Calculated properties

With DFT (PBE), we obtain for B2 CoTi in Pm-3m, no. 221 an atomic volume of 13 Å³ per atom.
With DFT-LDA, we obtain for trigonal Mo2W2Se3Te5 in P3m1, no. 156 (uniaxial [0001] strain of +2%) a calculated energy band gap of 0.4 eV.
Calculations on tetragonal Al2NaKTe4 in I422, no. 97 with r2SCAN meta-GGA yield a B0 of 22 GPa.
With DFT (PBEsol), we obtain for hexagonal AlSr3N3 in P63/m, no. 176 a formation energy of -0.9 eV per atom.
With DFT-LDA, we obtain for Fe2CoNi in P4/mmm (-0.5% uniaxial strain along [001]) a net magnetic moment μ of 1.9 μB per atom.
With PET-OMat-S+D3(BJ) (machine-learned potential), we obtain for rhombohedral ordered AlP0.5As0.5 in R3m, no. 160 a VRH shear modulus G of 42.62 GPa, a Hill-averaged Young's modulus of 108.8 GPa, an elastic tensor component C11 of 146.4 GPa, an elastic tensor component C12 of 53.14 GPa, an elastic tensor component C13 of 43.65 GPa and an elastic tensor component C33 of 155.8 GPa.
With PET-OMAD-S (machine-learned potential), we obtain for Ba2Ag2CSe in P-6m2 an atomic volume of 24 Å³ per atom.
With DFT (PBE), we obtain for monoclinic CuF2 in P21/c, no. 14 (uniaxial [001] strain of -1.5%) (remark: not the ground state; doubtful) a N(E) within ~0.2 eV of EF of 0.230 states/eV per atom, a spin polarization ratio near the Fermi energy of -43.03 %, a largest on-site spin moment of 0.720 Bohr magnetons, an E_strain of 0.711 meV per atom and a σ_uniaxial (tensile > 0) of -1.128 GPa. In experiments on unstrained CuF2 (monoclinic distorted rutile, P21/c), the ordered moment is 0.75 μB (for Cu, neutron powder diffraction).
Calculations on In3Al4P3As4 in R3m (+0.8% uniaxial strain along [0001]) with r2SCAN meta-GGA yield an atomic volume of 24 Å³ per atom.
Calculations on trigonal ZrSSe in P-3m1, no. 164 with optB88-vdW yield an atomic volume of 25 Å³ per atom.
With r2SCAN meta-GGA, we obtain for LaCu2Si2 in I4/mmm a N(E) within ~0.2 eV of EF of 0.273 states/eV per atom.
With DFT (PBE), we obtain for Ge2Sn2SeTe3 in P4/mmm a lattice parameter along the a axis of 4.335 angstrom, a c-axis length of 12.32 angstrom, a volumetric mass density of 6.056 g/cm^3 and a mean nearest-neighbor separation of 3.030 angstrom.
With PET-OMat-S (machine-learned potential), we obtain for hexagonal ordered Co2In0.5Al0.5 in P-6m2, no. 187 a B0 of 147 GPa.
With r2SCAN meta-GGA, we obtain for trigonal Hg2MgSeTe2 in P3m1, no. 156 (under +1.5% shear between [0001] and [11-20]) a mean nearest-neighbor separation of 2.715 angstrom, a d_min(Te–first shell) of 2.779 angstrom and a largest Te–ligand distance in the first coordination shell of 2.838 angstrom.
Calculations on orthorhombic GaIn2B2Sb5 in Imm2, no. 44 with DFT (PBE) yield a formation energy of 0.2 eV per atom.
With PET-MAD-S 1.6 (machine-learned potential), we obtain for trigonal ordered GaAs0.5Sb0.5 in P3m1, no. 156 a formation energy of -0.3 eV per atom.